How well do first-principles methods describe C20H19O4NS (P1)?

Volume: calculated: r²SCAN+rVV10 9.51 Å³/atom; r²SCAN+D4 9.69 Å³/atom | expt.: 9.92 Å³/atom (153 K, diffraction)